LDA predicts that Hf1 Mo1 N4 Zr2 (Pmmm) has a density of electronic states g(E) within roughly 0.2 eV on either side of the Fermi level of 0.379 states/eV per atom. MS-PBEl predicts that AlCoB (P4/nmm) has a density of electronic states g(E) within roughly 0.2 eV on either side of the Fermi level of 0.353 states/eV per atom. HSE06 predicts that ZnNbCu4 (F-43m) has a density of electronic states g(E) within roughly 0.2 eV on either side of the Fermi level of 0.558 states/eV per atom. PBEsol gives rock-salt TiC (Fm-3m) a density of electronic states g(E) within roughly 0.2 eV on either side of the Fermi level of 0.148 states/eV per atom. LDA gives AgYAl (P63/mmc) (on the lattice of MgYAl) a density of electronic states g(E) within roughly 0.2 eV on either side of the Fermi level of 0.659 states/eV per atom. PBEsol predicts that SnSi3 (P-6m2) (+0.5% uniaxial strain along [0001]) has a density of electronic states g(E) within roughly 0.2 eV on either side of the Fermi level of 0.122 states/eV per atom, a strain energy Es of 0.282 meV per atom and an axial stress under uniaxial loading (tensile positive) of 0.756 GPa. vdW-DF2 predicts that ZrWS2Te2 (P3m1) has a density of electronic states g(E) within roughly 0.2 eV on either side of the Fermi level of 0.371 states/eV per atom. r²SCAN+D3(BJ) predicts that Ti4 Zn3 (P6/mmm) has a density of electronic states g(E) within roughly 0.2 eV on either side of the Fermi level of 1.139 states/eV per atom. r²SCAN+SOC gives Sc1 Ti1 Zn1 (P4/nmm) a density of electronic states g(E) within roughly 0.2 eV on either side of the Fermi level of 0.714 states/eV per atom. vdW-DF-cx predicts that Pt2 Ti3 W1 (P4/mmm) has a density of electronic states g(E) within roughly 0.2 eV on either side of the Fermi level of 0.936 states/eV per atom. PBEsol gives Ga2 In1 Sn1 (Fm-3m) (remark: doubtful) a density of electronic states g(E) within roughly 0.2 eV on either side of the Fermi level of 0.384 states/eV per atom. PBEsol predicts that Ag1 Au2 Zn1 (P4/mmm) has a density of electronic states g(E) within roughly 0.2 eV on either side of the Fermi level of 0.264 states/eV per atom, a mean magnitude of the group velocity on the Fermi surface of 11.50 10⁵ m/s, an arithmetic mean of the Voigt and Reuss shear moduli of 24.83 GPa, a VRH-averaged elastic modulus E of 70.44 GPa, an elastic stiffness c11 of 155.4 GPa and an elastic stiffness c12 of 132.5 GPa. r²SCAN+D3(BJ)-ATM predicts that Cu5Ge (R32) (+1.6% biaxial strain in the (0001) plane) has a density of electronic states g(E) within roughly 0.2 eV on either side of the Fermi level of 0.293 states/eV per atom, a strain energy Es of 5.171 meV per atom and a mean in-plane stress σ∥ (positive = tensile) of 4.143 GPa. PBEsol gives HfPtNiGa (P-6m2) a density of electronic states g(E) within roughly 0.2 eV on either side of the Fermi level of 0.513 states/eV per atom, an arithmetic mean of the Voigt and Reuss shear moduli of 69.54 GPa, a VRH-averaged elastic modulus E of 185.6 GPa, an elastic stiffness c11 of 279.9 GPa, an elastic stiffness c12 of 155.8 GPa and an elastic stiffness c13 of 122.3 GPa. PBEsol predicts that Hf2 In1 Pd1 (P4/mmm) has a density of electronic states g(E) within roughly 0.2 eV on either side of the Fermi level of 0.758 states/eV per atom, a mean magnitude of the group velocity on the Fermi surface of 3.938 10⁵ m/s, an arithmetic mean of the Voigt and Reuss shear moduli of 48.31 GPa, a VRH-averaged elastic modulus E of 128.6 GPa, an elastic stiffness c11 of 165.5 GPa and an elastic stiffness c12 of 95.36 GPa. r2SCAN predicts that fcc Ir (Fm-3m) (-1.5% uniaxial strain along [111]) has a density of electronic states g(E) within roughly 0.2 eV on either side of the Fermi level of 0.880 states/eV per atom, a mean magnitude of the group velocity on the Fermi surface of 8.148 10⁵ m/s, a ħω_p (directional average) of 10.85 eV, a bare in-plane plasma frequency ωp,ab of 10.85 eV, a Drude ħω_p (c-axis component) of 10.85 eV and a bulk resistivity × MFP, directional mean of 3.723 10⁻¹⁶ Ω m². As measured, Ir (Fm-3m) has a product of resistivity and mean free path of 3.8 10⁻¹⁶ Ω m² (film, 295 K, by Fuchs' model, Fuchs-Sondheimer fit of resistivity against thickness).